DFT results

ordered Mg0.75Zn0.25O in #221 was studied in r²SCAN, where its bulk modulus equals 175 GPa. Within r²SCAN, Cu4Pd8Sr in #139 is found to have a density of 9.99 g/cm³, an energy above competing phases of 15 meV/atom, a cohesive energy of 4.09 eV/atom and a states at Fermi level of 0.57 per eV per atom. Within r²SCAN, Cs3SbS3 in #198 is found to have an electronic permittivity of 3.58. Within r²SCANh, Al2InAs3 in #156 is found to have a net magnetic moment of 0.00 μB/atom. Within derived from AMSET without the carriers' screening of phonons (r²SCAN's bands fitted to HSE06's, with spin-orbit coupling), and from the phonons' Boltzmann equation (r²SCAN+rVV10), ZnBe2Te3 in Imm2 (temperature: 600, bands: hse06, carriers: holes, doping: 19) is found to have a peak figure of merit with holes at 600 K for the lattice scaled from 300 K of 0.091. Within r²SCAN, ZnBa3O in #221 is found to have a formation energy of -1.14 eV/atom. GaSc3S6 in #146 was studied in perturbation theory (r²SCAN), where its electronic permittivity, as AMSET was given it equals 7.9. AlBiTeO6 in #149 was studied in HSE, where its lattice thermal conductivity in its best direction at 300 K by the Boltzmann equation in HSE06 equals 6.61 W/(m K). Nb5Si4 in #92 was studied in r²SCAN, where its density equals 6.74 g/cm³, its energy above competing phases equals 44 meV/atom, its cohesive energy equals 6.29 eV/atom and its states at Fermi level equals 0.58 per eV per atom. Within AMSET without the carriers' screening of phonons (r²SCAN's bands fitted to HSE06's, with spin-orbit coupling), stannite Cu2CdSiTe4 in I-42m is found to have a Seebeck coefficient with 10¹⁹ electrons per cm³ at 900 K by AMSET of -332 μV/K and a rate at which polar phonons scatter electrons in the pure crystal at 900 K of 51.1 per ps. LaTiN2 in P4/nmm was studied in r²SCAN, where its formation energy equals -1.68 eV/atom. Within r²SCAN, ReGdBa2O6 in #225 is found to have a largest atomic moment of 6.80 μB, a magnetisation of 0.39 T, a size of the spin polarisation at Fermi level of 100 % and a lead of parallel spins over the best other order of -11 meV per magnetic atom. BaTi5O11 in P21/c was studied in r²SCAN, where its electronic permittivity by r2SCAN equals 5.41. Within r²SCAN, Mo2YLiO8 in #2 is found to have a theoretical Kane energy of the transition across the least direct gap of 0.02 eV. Fe13Si3 in Pm-3m was studied in phonons alone in PBEsol, with the spins held in order, at 300 K, where its phonon-limited mean free path of electrons at 300 K equals 4.4 nm and its phonon-limited resistivity at 300 K equals 30.82 μΩ cm. Within HSE, ordered Ba0.2Sr0.8O in #166 is found to have a theoretical least direct gap of 4.22 eV. 1T-VSe2 was studied in r²SCAN+rVV10, where its formation energy equals -0.85 eV/atom. C15 Ir2Lu was studied in r²SCAN, where its volume equals 17.3 Å³/atom. Experiment gives Ir2Lu (Fd-3m) a volume of 17.30 Å³/atom (diffraction). A (10-14) slab of calcite-type TiBO3 in #167 was studied in r²SCAN, where its ionization energy equals 4.06 eV. Zr2Sc3N4 in #166 was studied in r²SCAN, where its phonon-limited resistivity at 300 K along the best direction in r2SCAN, with any correction for spin-orbit coupling equals 24.13 μΩ cm. MnSr2As2 in #72 was studied in r²SCAN+rVV10, where its formation energy equals -1.19 eV/atom. Within r²SCAN, a (310) slab of Pd2BaLi4 in #136 is found to have a surface energy of 0.66 J/m2. GaCo4Fe2Si in #166 was studied in r²SCAN+DMFT at 600 K with a fixed double counting, where its resistivity's change with a tenth of the assumed scattering rate equals 9 %, its paramagnet's power factor at 600 K by DMFT equals 5.7 μW/(cm K²) and its paramagnet's electronic thermal conductivity at 600 K by DMFT equals 9.2 W/(m K). TlCa4O5 in I4/m was studied in r²SCAN+rVV10, from the optical spectrum, where its plasma energy of the free electrons equals 2.21 eV. Within HSE06+D3, Sr2SCl2 in #164 is found to have a net magnetic moment of 0.00 μB/atom. Within a calculation of the electrons' pair interaction (RPA screening on LDA's bands, with Morel-Anderson retardation), VTaB4 in #191 is found to have a Coulomb repulsion μ* for phonons of 25 meV of 0.11. Within HSE, CaZn7O8 in P3m1 is found to have a complexity factor of the electrons in HSE06 of 1, an electron mass in HSE06, in the lightest direction of 0.27 mₑ, an electron mass in HSE06, in the heaviest direction of 0.29 mₑ, an assured complexity factor of the electrons in HSE06 of 1, an assured density-of-states mass of the electrons in HSE06 of 0.27 mₑ and a least vertical distance from the electrons' band to the next, near its edge, in HSE06, up to 5 eV of 4.18 eV. Within HSE, YAlTeO6 in P-31c is found to have a theoretical band gap of 5.71 eV. Sr3SiO5 in #130 was studied in r²SCAN, where its volume equals 14.5 Å³/atom. Experiment gives Sr3SiO5 (P4/ncc) a volume of 14.44 Å³/atom (diffraction). fresnoite-type V3K2O8 was studied in r²SCAN, where its volume equals 15.9 Å³/atom. V5C2 in #12 was studied in r²SCAN, where its ratio of the second-greatest to the greatest of the three principal plasma energies equals 0.97, its share of sunlight that a flat surface absorbs equals 41 %, its transmittance of daylight through a film 10 nm thick equals 18 %, its plasmonic quality −ε1/ε2 at 633 nm equals 0.00, its reflectance at 633 nm equals 57 % and its contrast of the reflectance between polarisations at 633 nm equals 2 points. Within anisotropic Eliashberg theory in PBEsol, C15 Rh2Ca is found to have a superconducting temperature by anisotropic Eliashberg theory of 15.9 K. In the lab, Rh2Ca (Fd-3m) shows a superconducting temperature of 6.4 K (C15).